DFT results

thortveitite-type Sc₂Si₂O₇ (at 12 GPa) was studied in LDA, where its calculated band gap equals 4.5 eV. Na2SnGeCl6 [R3] (-1.5% uniaxial strain along [1-100], other dimensions held) was studied in HSE06, where its calculated smallest direct gap equals 4.649 eV. Within r2SCAN, anatase (TiO₂) (remark: without LO-TO splitting) is found to have a top optical phonon of 639 cm-1. Measurements on it find a highest zone-centre phonon of 639 cm⁻¹ (anatase, powder, Raman). CsBeCl₃ [C2/m, monoclinic] was studied in PBEsol, where its mean electronic relative permittivity equals 2.669 and its long-wavelength refractive index (mean over directions) equals 1.634.